{"formula": "LiAgBr2", "sg": "P4/mmm", "xc": "r2SCAN", "calculated band gap [eV]": 1.62}
{"formula": "TaCaO3", "sg": "Cmcm, No. 63", "xc": "r2SCAN+rVV10", "calculated band gap [eV]": 0.00}
{"formula": "CsBO3H3Cl", "sg": "P3, No. 143", "xc": "r2SCAN", "calculated band gap [eV]": 5.69}
{"formula": "Ta2K2O5", "sg": "P4/mmm, No. 123", "xc": "r2SCAN", "calculated band gap [eV]": 0.00}
{"formula": "Ca3O2(OH)2", "sg": "P63mc", "xc": "HSE06", "calculated band gap [eV]": 5.83}
{"formula": "ThC4", "sg": "P-3m1, No. 164", "xc": "r2SCAN", "calculated band gap [eV]": 0.00}
{"formula": "γ-InSe", "experiment": "band gap = 1.26 eV (300 K, Photoluminescence)", "xc": "HSE06", "calculated band gap [eV]": 1.15}
{"formula": "Pb6MoO12B2", "sg": "Cmcm, No. 63", "xc": "HSE06", "calculated band gap [eV]": 3.00}
{"formula": "Bi4AgNa3", "sg": "P4/mmm, No. 123", "xc": "r2SCAN+rVV10", "calculated band gap [eV]": 0.00}
{"formula": "Mg2Sn(CN2)N2", "sg": "P-3m1", "xc": "HSE06", "calculated band gap [eV]": 3.95}
{"formula": "Zn2GeSe4", "sg": "I-42m, No. 121", "xc": "HSE06", "calculated band gap [eV]": 2.33}
{"formula": "MoCs3N3", "sg": "C2/m, No. 12", "xc": "r2SCAN", "calculated band gap [eV]": 1.52}